First-principles data

At the r2SCAN+rVV10 level, the (10-10) face of trigonal Ni2Cu7 in P-31m (7.5 Å film) shows a calculated band gap Eg of 0.00 eV.

At the HISS level, Ag substituting for Ir in Ti2IrAl3 in P63/mmc (1 in 6) (remark: doubtful) shows a net spin magnetic moment per cell of 16.39 μ_B.

At the DFT-LDA level, cubic CaCu3Si4O12 in Im-3 shows a net magnetization of 0.15 μB/atom.

According to r2SCAN meta-GGA, a slab cut parallel to the (110) plane of CoPtCuAl5 (about 8 Å thick, with Ti for the outermost Al) has an electron work function of 4.32 eV.

According to HSE06 hybrid DFT, a sheet of HPbOI in C2/m (3 layers) has a calculated band gap Eg of 2.88 eV.

According to optPBE-vdW, orthorhombic LaFeCoAsN in Cmc21 has a net magnetization of 0.15 μB/atom.

According to BLYP, the (010) surface of TaIr2 in Cmmm (18.0 Å film) has an average DOS within approximately ±0.2 eV of the Fermi level of 0.586 states/eV per atom.

At the r2SCAN meta-GGA level, a (110) film of HfIrSn (about 9 Å thick, with Pt for the outermost Ir) shows an electron work function of 4.46 eV.

According to HISS+SOC, the (100) surface of Lu2Ni2In in P4/mbm (7.2 Å film) has a calculated band gap Eg of 0.00 eV.

At the HSE06 hybrid DFT level, indium replacing calcium (In(Ca)) in orthorhombic CaCu2O3 in Pmmn (1 in 8) (remark: doubtful: it includes the strain energy of another functional's geometry) shows a substitution energy of 3.04 eV.

At the DFT (PBEsol) level, a slab cut parallel to the (001) plane of HfZr2Rh3 (about 15 Å thick (on the ordered crystal's own axes)) shows a length of lattice vector a of 3.240 Å, a b lattice parameter of 4.343 Å, a mean distance to the closest neighbouring atom of 2.692 Å and a separation of the outermost nuclei along the surface normal of 12.41 Å.

At the r2SCAN+D3(BJ) level, a 2D form of rhombohedral LuOBr in R-3m (1 layer) shows an ionization potential of 7.44 eV.

At the DFT (PBEsol) level, the (010) face of double perovskite LiLa2ReO6 (8.5 Å film) shows an ionization potential of 4.26 eV.

According to DFT-LDA, ruthenium replacing iron (Ru(Fe)) (site 2 of 4) in tetragonal MnFe4Pt4Ni in P4mm (25% Ru) (remark: not the ground state) has an average DOS within approximately ±0.4 eV of the Fermi level of 1.158 states/eV per atom, a near-EF spin polarization of -21.54 %, a net spin magnetic moment per cell of 13.06 μ_B and a maximum spin magnetic moment on a single atom of 3.308 μ_B.

At the DFT (PBEsol) level, iridium replacing strontium (Ir(Sr)) in tetragonal Sr2SnO4 in P42/ncm (1 in 8) shows a calculated largest gap near EF of 0.385 eV and a calculated gap between the highest occupied and lowest unoccupied levels of 0.262 eV. When undoped Sr2SnO4 (Cmce) is measured, the optical gap is 4.6 eV (roughly, at an unstated temperature, by optical absorption).

According to MACE-MPA-0 (machine-learned potential), the (100) surface of CoNbGe2 in P4/nmm (12.9 Å film) has an E_surf of 1.84 J/m².